Within BLYP, orthorhombic BaDy$_2$CuO$_5$ [Pnma] (remark: of the electrons alone, at long wavelengths) is found to have an index of refraction of 2.50 and a linear birefringence of 0.530.
Within vdW-DF2, 2H-WSe$_2$ [P6$_3$/mmc] is found to have a volume of 23.4 A^3/atom. As measured, WSe2 (P63/mmc) has a volume of 20.15 Å³/atom (diffraction).
PbFeO(BO3) [Pnma] was studied in BLYP, where its E$_{form}$ equals -1.76 eV atom⁻¹.
L12 TiRh$_3$ was studied in revPBE+D3, where its E$_{form}$ equals -0.66 eV atom⁻¹.
orthorhombic Cs$_2$SO$_4$ was studied in B3LYP, where its calculated minimum direct band gap equals 6.90 eV.
Within HSEsol, YGG (Y$_3$Ga$_5$O$_{12}$) is found to have a calculated band-gap energy of 5.44 eV. Experimentally, Y3Ga5O12 (Ia-3d) has an optical gap of 5.93 eV (8 K, host exciton peak).
tetragonal V$_5$Ge$_3$ [I4/mcm] was studied in r2SCAN0, where its volume equals 14.6 A^3/atom. Measurements on V5Ge3 (P63/mcm) find a volume of 14.23 Å³/atom (diffraction).
orthorhombic YGa [Cmcm] was studied in r²SCAN, where its lattice constant a equals 4.320 Å, its b-axis lattice constant equals 10.872 Å and its c equals 4.070 Å. Experimentally, it has a = 4.302, b = 10.86, c = 4.073 Å (diffraction, on the paper's own axes).